DFT results

Task: estimate the r²SCAN result for Ca12Ga8Al3Si12AsN36 (space group P1).
Answer: formation energy -1.22 eV per atom

Q: What does r2SCAN+U give for Ni2MoO6 (space group P-31m)?
A: The largest atomic moment is 1.64 μB, the magnetisation is 0.00 T and the lead of parallel spins over the best other order is -15 meV per magnetic atom.

Task: estimate the a calculation of effective masses (r2SCAN on HSE06's structure, without spin-orbit coupling) result for w-BN (space group P63mc) (remark: or more).
Answer: electrons' least distance to the next band, among the states near their edge 5.00 eV and electrons' distance to the next band at their edge 5.00 eV

Task: estimate the HSE06 result for La7Al5Ti3O24 (space group R3).
Answer: net magnetic moment 0.00 μB per atom

Q: What does r2SCAN+rVV10 give for Tl2ZnSiS4 (space group I-4)?
A: The shear modulus is 8 GPa and the Young's modulus is 23 GPa.

Q: What does HSE06 give for GaAsO4 (space group C2/m)?
A: The volume is 11.4 Å³ per atom.
Measurements on GaAsO4 (P3121) find a volume of 13.61 Å³/atom (173 K, diffraction).

Task: estimate the G₀W₀@r2SCAN result for Ti6Sn4W3MoO32 (space group P1).
Answer: computed band gap by G0W0 3.28 eV

Q: What does r2SCAN+rVV10 give for La3MnGaSe7 (space group P63)?
A: The net magnetic moment is 0.00 μB per atom.